{"formula": "YInF6", "sg": "P4/mmm", "case": "-0.75% biaxial strain in the (110) plane", "xc": "PBEsol", "energy difference ΔE with respect to the unstrained lattice [meV per atom]": 0.899, "average in-plane normal stress (+ tensile, − compressive) [GPa]": -1.014}
{"formula": "In6P5As", "sg": "Pmm2", "xc": "GFN1-xTB (tight binding)", "frequency of the lowest Γ-point optical mode (negative values denote imaginary frequencies) [cm-1]": 34.91}
{"formula": "TiGeSiO6", "sg": "P2", "xc": "r²SCAN", "unit cell dimension a [Å]": 5.276, "unit cell dimension b [Å]": 5.931, "c-axis lattice parameter [Å]": 5.423, "theoretical density [g cm⁻³]": 2.713, "mean nearest-neighbour distance [Å]": 1.676, "interaxial angle β in the conventional cell [deg]": 118.1}
{"formula": "TaW2Cr2", "sg": "I4/mmm", "xc": "LDA", "near-Fermi-level density of states (DOS, window half-width ≈ 0.2 eV) [states/eV per atom]": 0.486}
{"formula": "GeSnS2Se2", "case": "sheet, -1.2% uniaxial strain along a shortest lattice vector", "xc": "PBEsol", "calculated minimum direct energy gap [eV]": 0.534}
{"formula": "YInAlN3", "sg": "C2/m", "xc": "PBEsol", "average of the 6 shortest interatomic distances from the Y site [Å]": 2.344}
{"formula": "Hf3WTi2N6", "sg": "C2/m", "xc": "r²SCAN", "theoretical density [g cm⁻³]": 11.65, "mean nearest-neighbour distance [Å]": 2.171, "unit cell dimension a [Å]": 9.847, "unit cell dimension b [Å]": 4.403, "c-axis lattice parameter [Å]": 6.231, "interaxial angle β in the conventional cell [deg]": 108.4}
{"formula": "Hf2TiMoC4", "sg": "C2/m", "xc": "PBEsol", "near-Fermi-level density of states (DOS, window half-width ≈ 0.2 eV) [states/eV per atom]": 0.342}
{"formula": "Zr3Mo2AlN6", "sg": "P3m1", "case": "-1.5% uniaxial strain along [0001]", "xc": "PBEsol", "near-Fermi-level density of states (DOS, window half-width ≈ 0.4 eV) [states/eV per atom]": 0.364, "energy difference ΔE with respect to the unstrained lattice [meV per atom]": 4.278, "stress along the uniaxial loading direction (positive for tension) [GPa]": -8.602}
{"formula": "Fe3CoNi8", "sg": "Pmmm", "case": "-3.6% biaxial strain in the (001) plane, other dimensions held", "xc": "MEAM (force field)", "energy difference ΔE with respect to the unstrained lattice [meV per atom]": 43.04, "average in-plane normal stress (+ tensile, − compressive) [GPa]": -18.66}
{"formula": "Th2MnN3", "sg": "C2/m", "xc": "r²SCAN", "smallest first-neighbour distance of manganese [Å]": 1.904, "maximum first-shell bond length around manganese [Å]": 2.070}
{"formula": "pyrite-type platinum diantimonide", "case": "+3% biaxial strain in the (001) plane", "observed": "unstrained PtSb2 (Pa-3): band gap 0.11 eV (10 K)", "xc": "r2SCAN+rVV10", "calculated bandgap energy [eV]": 0.00}